First-principles data

Crystal, Symmetry, System, lab value, Method, Remark, Result
Zr3Si5C8, P3m1, "As substituting for C (site 5 of 8), 1 in 24", -, HSE06, -, theoretical widest gap near the Fermi level 1.068 eV; theoretical gap between filled and empty levels 0.000 eV; net spin moment of the cell 1 μB; largest spin moment on one atom 0.218 μB
monoclinic Mg2N4SiSn, "P21, #4", "neutral V_Mg (site 2 of 2), supercell size: 32 atoms", -, r2SCAN, -, theoretical widest gap near the Fermi level 1.693 eV; theoretical gap between filled and empty levels 0.288 eV
scheelite GeHfO4, -, "Au_Ge, 1 of 4 replaced", -, MS0, doubtful, theoretical widest gap near the Fermi level 1.625 eV
trigonal O6SnSrTe, "P312, #149", "Ge_Sn, 1 of 6 replaced", -, HSE06, -, theoretical widest gap near the Fermi level 4.617 eV; theoretical gap between filled and empty levels 4.617 eV
spinel Ga2O4Zn, "Fd-3m, #227", -, -, DSH, -, theoretical widest gap near the Fermi level 5.780 eV; theoretical gap between filled and empty levels 5.780 eV
monoclinic Cd3KLiO4, "Cm, #8", -, -, HSEsol+SOC, -, theoretical widest gap near the Fermi level 2.019 eV; theoretical gap between filled and empty levels 2.019 eV
Zn3In2Se6, R3, -, -, HSE06, -, theoretical widest gap near the Fermi level 1.880 eV; theoretical gap between filled and empty levels 1.880 eV
monoclinic Ge3HfO8, "P2/m, #10", "neutral V_Hf, supercell size: 48 atoms", -, DD-r2SCANH, -, theoretical widest gap near the Fermi level 1.562 eV; theoretical gap between filled and empty levels 1.021 eV; net spin moment of the cell 4 μB; largest spin moment on one atom 0.846 μB
trigonal Be2SSe5Zn4, "P3m1, #156", "neutral S_Se (site 5 of 5), supercell size: 48 atoms", -, RS-DDH, -, theoretical widest gap near the Fermi level 2.992 eV; theoretical gap between filled and empty levels 2.992 eV
rhombohedral GeSc2Se4, "R3m, #160", "S_Se (site 1 of 4), 1 of 16 replaced", -, revM11, -, theoretical widest gap near the Fermi level 4.690 eV; theoretical gap between filled and empty levels 4.690 eV
rhombohedral BiSb2ScTe6, "R3m, #160", "Zn_Bi, 1 of 4 replaced", -, rVV10, -, theoretical widest gap near the Fermi level 0.414 eV; theoretical gap between filled and empty levels 0.000 eV
monoclinic Ba7OSb4, "C2/m, #12", "neutral V_Ba (site 4 of 4), supercell size: 36 atoms", -, DD-RSH-CAM, -, theoretical widest gap near the Fermi level 0.969 eV; net spin moment of the cell 2 μB; largest spin moment on one atom 0.299 μB
monoclinic Br4Cs2F2Ir, "C2/m, #12", -, -, HISS, doubtful, theoretical widest gap near the Fermi level 2.664 eV
triclinic B2Co2O5, "P-1, #2", "F_O (site 5 of 5), 1 of 20 replaced", -, HSE06, -, theoretical widest gap near the Fermi level 2.109 eV; theoretical gap between filled and empty levels 2.109 eV; net spin moment of the cell 23 μB; largest spin moment on one atom 2.703 μB
beta-Ga2O3, C2/m, "Se substituting for Ga (6-fold site), 1 in 16", undoped Ga2O3 (C2/m): band gap 4.9 eV (bulk), HSE06, -, theoretical widest gap near the Fermi level 3.295 eV; theoretical gap between filled and empty levels 0.000 eV
orthorhombic NaP2S6Sc, "Fdd2, #43", "Ge_P, Ge doping level: 25%", -, HSE06, "doubtful: a missing or small moment may come from starting with too little spin, or none", theoretical widest gap near the Fermi level 3.107 eV; theoretical gap between filled and empty levels 0.000 eV; net spin moment of the cell 0.000 μB; largest spin moment on one atom 0.000 μB
brownmillerite Al2Ca2O5, -, "Ce_Ca, 1 of 8 replaced", -, HISS, doubtful, theoretical widest gap near the Fermi level 2.748 eV
ilmenite-type O3SiZn, "R-3, #148", "Ag_Zn, 1 of 8 replaced", -, HSE06, -, theoretical widest gap near the Fermi level 3.255 eV; theoretical gap between filled and empty levels 1.433 eV; net spin moment of the cell 1 μB; largest spin moment on one atom 0.545 μB
enargite-type Cu3PSe4, -, "Nb_Cu (site 1 of 2), 1 of 12 replaced", undoped Cu3PSe4 (Pmn21): band gap 1.35 eV (optical band gap), HSE06, -, theoretical widest gap near the Fermi level 0.689 eV; theoretical gap between filled and empty levels 0.689 eV
chalcopyrite As2GeMg, -, "Pt_Mg, 1 of 8 replaced", -, HSE06, doubtful, theoretical widest gap near the Fermi level 0.421 eV
triclinic Al3AsNP, "P1, #1", "O_N (site 2 of 2), 1 of 4 replaced", -, SCAN, -, theoretical widest gap near the Fermi level 0.550 eV; theoretical gap between filled and empty levels 0.000 eV
GaBNP, Pmc21, -, -, PBE0-1/3+SOC, -, theoretical widest gap near the Fermi level 2.588 eV; theoretical gap between filled and empty levels 2.588 eV
monoclinic AlGaNP, "Cm, #8", -, -, HSE06, -, theoretical widest gap near the Fermi level 0.911 eV; theoretical gap between filled and empty levels 0.911 eV
rhombohedral Al3N8Sc4Y, "R3m, #160", -, -, r2SCAN, -, theoretical widest gap near the Fermi level 0.553 eV; theoretical gap between filled and empty levels 0.553 eV
trigonal MoSe2Te4W2, "P3m1, #156", "neutral Te_Se (site 1 of 2), supercell size: 36 atoms", -, r2SCAN, -, theoretical widest gap near the Fermi level 0.608 eV; theoretical gap between filled and empty levels 0.608 eV
monoclinic F11NaTiZr2, "C2/m, #12", -, -, HSE06+SOC, -, "theoretical widest gap near the Fermi level 6.652 eV; theoretical gap between filled and empty levels 1.436 eV; largest spin moment on one atom 1.671 μB; largest orbital moment on one atom, in size 0.085 μB"
monoclinic Cd3MgSSe3, "Cm, #8", "Be_Mg, 1 of 4 replaced", -, HSE06, -, theoretical widest gap near the Fermi level 1.999 eV; theoretical gap between filled and empty levels 1.999 eV
Bi2GaSbTe6, -, 2D slab, -, HSEsol, "doubtful: the cells may differ in a second way, such as a distortion that only some of them made, so their differences needn't come from the stated change", theoretical widest gap near the Fermi level 0.588 eV
rhombohedral Br6CsNaPb2, "R3, #146", -, -, DD-r2SCANH, -, theoretical widest gap near the Fermi level 4.276 eV; theoretical gap between filled and empty levels 4.276 eV
hexagonal O2Si, "P6322, #182", -, "O2Si (quartz, P3121): band gap 9.0 eV (approximate)", HSE12s, -, theoretical widest gap near the Fermi level 7.652 eV; theoretical gap between filled and empty levels 7.652 eV
Ga2Al9InP6Sb6, Pm, far pair, -, SCAN, -, theoretical widest gap near the Fermi level 0.763 eV; theoretical gap between filled and empty levels 0.763 eV
zircon O4ScV, -, "Nb_Sc, 1 of 6 replaced", "undoped O4ScV (I41/amd): optical gap 3.49 eV (77 K, lowest band of the luminescence excitation spectrum)", HSE06, -, theoretical widest gap near the Fermi level 3.626 eV; theoretical gap between filled and empty levels 0.371 eV